{"compound": "scheelite-type BaMoO4", "space_group": "I41/a, No. 88", "experimental value": "optical gap 4.47 eV (scheelite, powder, ball-milled 30 min at 850 rpm, crystallite size 27 nm, UV-Vis absorption)", "method": "HSE06", "theoretical minimum direct band gap [eV]": 5.59}
{"compound": "CoRh2Te4", "space_group": "C2/m, No. 12", "system": "ISPIN = 1", "method": "PBE", "theoretical bandgap [eV]": 0.00}
{"compound": "CuZn2AlTe4", "space_group": "Pmn21, No. 31", "method": "r²SCAN", "net spin moment [μB per atom]": 0.00}
{"compound": "Li2BeH4", "space_group": "I41/a", "method": "r²SCAN", "net spin moment [μB per atom]": 0.00}
{"compound": "B5H9", "space_group": "I4mm, No. 107", "method": "r²SCAN+rVV10", "theoretical bandgap [eV]": 5.89}
{"compound": "Cs2AgBiCl6 double perovskite", "space_group": "Fm-3m, No. 225", "experimental value": "band gap 2.77 eV (elpasolite (double perovskite), powder, indirect)", "method": "DD-r²SCANH with spin-orbit coupling", "theoretical bandgap [eV]": 3.29}
{"compound": "MnScF6", "space_group": "C2/c, No. 15", "method": "r²SCAN+U", "ρ_calc [g cm⁻³]": 2.38, "formation energy ΔEcp relative to the most competing phases [meV per atom]": 47}
{"compound": "TbMg6Ru", "space_group": "P4mm, No. 99", "method": "r²SCAN", "remark": "4f moments left out", "net spin moment [μB per atom]": 0.00}
{"compound": "Cu2MnAl Heusler alloy", "space_group": "Fm-3m, No. 225", "experimental value": "ordered moment 4 μB (Heusler, for Mn), saturation magnetisation 0.912 T (0 K)", "method": "r²SCAN", "largest local moment [Bohr magnetons]": 3.73, "net magnetization [T]": 0.86, "abs((N_↑ − N_↓)/(N_↑ + N_↓)) at EF [%]": 9, "energy gain of the FM state over the most stable alternative spin configuration [meV per magnetic atom]": 96}
{"compound": "LuCo5", "space_group": "P6/mmm", "method": "r²SCAN", "net spin moment [μB per atom]": 1.33}
{"compound": "LaCrGe3", "space_group": "P63/mmc, No. 194", "experimental value": "volume 19.20 Å³/atom (295 K, diffraction)", "method": "PBE", "average volume per atom [Å³ per atom]": 19.2}
{"compound": "Ni3TeO6", "space_group": "P1, No. 1", "experimental value": "Ni3TeO6 (R3): volume 10.34 Å³/atom (diffraction)", "method": "r²SCAN+U", "average volume per atom [Å³ per atom]": 10.6}
{"compound": "CoPtTe4", "space_group": "C2/m, No. 12", "method": "r²SCAN+rVV10", "net spin moment [μB per atom]": 0.00}
{"compound": "BaHfCl6", "space_group": "R-3", "method": "r²SCAN+rVV10", "net spin moment [μB per atom]": 0.00}
{"compound": "KO3", "space_group": "I4/mcm", "method": "r²SCAN", "net spin moment [μB per atom]": 0.00}
{"compound": "alpha-TiCl3", "method": "r²SCAN+rVV10", "remark": "the magnetic order is undecided", "net spin moment [μB per atom]": 0.25}
{"compound": "YAcPdSe2S", "space_group": "Cmcm, No. 63", "system": "compare: mixture", "method": "LDA", "V_LDA [Å³ per atom]": 22.11, "formation energy in the local density approximation [eV atom⁻¹]": -1.809}
{"compound": "EuIrGe", "space_group": "Pnma, No. 62", "method": "r²SCAN", "net spin moment [μB per atom]": 0.00}
{"compound": "NaIn4Br5", "space_group": "Pmma, No. 51", "method": "r²SCAN+rVV10", "average volume per atom [Å³ per atom]": 30.4}
{"compound": "alpha-Al", "method": "PBE", "net spin moment [μB per atom]": 0.00}
{"compound": "UHfN2", "space_group": "R-3m, No. 166", "method": "HSE06", "ρ_calc [g cm⁻³]": 14.22}
{"compound": "Cs2TlMoF6", "space_group": "Fm-3m, No. 225", "method": "r²SCAN", "largest local moment [Bohr magnetons]": 1.71, "net magnetization [T]": 0.17, "energy gain of the FM state over the most stable alternative spin configuration [meV per magnetic atom]": 0.0}
{"compound": "BaBe2(BO3)2", "space_group": "P-1, No. 2", "method": "r²SCAN", "net spin moment [μB per atom]": 0.00}
{"compound": "Cs2MnRhH6", "space_group": "C2/m, No. 12", "method": "r²SCAN", "ρ_calc [g cm⁻³]": 3.98, "atomisation energy per atom [eV atom⁻¹]": 2.68}